Calculated properties

Compound  Symmetry  System  observed  Theory  Result
CsLiS  P-6m2  -  -  GGA-PBEsol  lowest optical phonon frequency at Γ (imaginary shown as negative) 102.2 cm-1; ⟨ε_∞⟩ 4.093; n_avg (long-wavelength limit, mean over directions) 2.023; refractive index difference n_e − n_o 0.165
L12 Ni3Fe  Pm-3m  +1.2% biaxial strain in the (001) plane  unstrained Ni3Fe (Pm-3m): volume = 11.14 Å³/atom (diffraction)  HSE  average volume per atom 11.4 Å^3/atom
L12 TaRh3  Pm-3m  -2.4% uniaxial strain along [110]  -  r²SCAN  electronic DOS in a window of about ±0.2 eV centered on the Fermi energy 0.482 states/eV per atom; average electron speed at the Fermi level 5.659 10⁵ m/s; strain energy per atom 12.43 meV/atom; uniaxial stress σ (positive in tension) -11.88 GPa
Cd2CuAs2O8  #2  -  -  MACE-MPA-0 (machine-learned potential)  polycrystalline shear modulus in the Voigt-Reuss-Hill approximation 21.27 GPa; aggregate Young's modulus Y (VRH) 56.77 GPa; ν_VRH 0.334; longitudinal sound velocity v_l (polycrystalline) 4.149 km s⁻¹; shear sound speed (polycrystalline) 2.069 km s⁻¹; elastic-constant Debye temperature T_D 283.1 K